Computed values

crystal & space group & system & experiment & method & remark & result \\
\hline
Al$_{4}$Se$_{3}$S & P3m1, No. 156 & - & - & rev-vdW-DF2 & - & formation energy -0.80 eV atom⁻¹ \\
BiSbSeTe$_{2}$ & - & 2D slab, in-plane strain: +4%, biaxial & - & DFT-LDA & doubtful & EA 5.35 eV \\
PbHgSe$_{2}$ & P$\bar{4}$m2, No. 115 & - & - & PET-OMAD-S (machine-learned potential) & - & formation energy -0.22 eV atom⁻¹ \\
dialuminum triselenide (Al$_{2}$Se$_{3}$) & R3, No. 146 & under biaxial strain of +0.75% in the (0001) plane & - & r2SCAN meta-GGA & - & ε$_{zz}$ (z normal to the (0001) plane) -0.383 % \\
BiSbTe$_{3}$ & - & 2D slab, in-plane strain: +1.6%, biaxial & - & DFT (PBEsol) & - & strain-induced change in total energy 3.364 meV atom⁻¹; mean in-plane stress (σ$_{xx}$ + σ$_{yy}$)/2 (negative in compression) 1.129 N/m \\
312 MAX phase Ti$_{3}$C$_{2}$Ge & - & - & density 5.55 g/cm³ (theoretical density from lattice parameters), a = 3.08, c = 17.76 Å (MAX phase) & DFT (PBE) & - & ρ 5.371 g/cm3; mean nearest-neighbour distance 2.221 Å; lattice parameter a 3.096 Å; c-axis length 17.90 Å; mean Ge-site bond distance (CN = 6) 2.765 Å \\
Ti$_{4}$VCN$_{4}$ & Immm, No. 71 & under biaxial strain of -1.5% in the (001) plane & - & r2SCAN meta-GGA & - & lattice parameter a 2.946 Å; length of lattice vector b 4.152 Å; c-axis length 15.13 Å; ρ 5.572 g/cm3; mean nearest-neighbour distance 2.076 Å; shortest Ti–neighbor distance in the first coordination shell 2.076 Å \\
ZrCoH$_{2}$ & Cmmm, No. 65 & - & - & DFT (PBEsol) & - & V/N 8.5 Å³ per atom \\
PbSnAs2 & R3m & -0.8% biaxial strain in the (0001) plane & - & PBE+D3(BJ) & - & lattice parameter a 4.141 Å; c-axis length 26.89 Å; ρ 5.936 g/cm3; mean nearest-neighbour distance 2.662 Å; shortest Sn–neighbor distance in the first coordination shell 2.596 Å; longest Sn–neighbour distance in the first coordination sphere 2.675 Å \\
AgLiTcCl$_{6}$ & R3, No. 146 & - & - & PET-OMat-S (machine-learned potential) & doubtful: it includes the strain energy of another functional's geometry & formation energy -1.09 eV atom⁻¹ \\
cubic plumbous fluoride & - & - & electronic permittivity 2.9 (fluorite, approximate value), refractive index 1.767 (CaF2 type, at 589 nm) & DFT (PBE) & - & ⟨ε$_{∞}$⟩ 3.327; static refractive index n(0) averaged over directions 1.824; birefringence (n$_{e}$ − n$_{o}$) 0.000 \\
LaLuAl2O6 & P4/mmm & - & - & DFT (PBEsol) & - & V/N 10.2 Å³ per atom \\
LaInN$_{2}$ & P4/mmm, No. 123 & 12 GPa & - & PBEsol+D3 & - & V/N 14.4 Å³ per atom \\
In$_{3}$AlGa$_{2}$N$_{6}$ & P31m, No. 157 & +3% [0001] uniaxial strain & - & DFT (PBE) & - & electron effective mass 0.08 mₑ \\
Cd$_{8}$SSe$_{7}$ & Pm, No. 6 & +6.75% shear deformation between [100] and [001] & - & DFT (PBE) & - & hole eff. mass (directional harmonic avg.) 0.228 mₑ \\
layered perovskite distrontium titanate & - & under biaxial strain of -1.5% in the (100) plane & unstrained Sr2TiO4 (I4/mmm): highest zone-centre phonon 578 cm⁻¹ (powder, Raman) & r2SCAN meta-GGA & without LO-TO splitting & highest optical phonon frequency at Γ 592 1/cm \\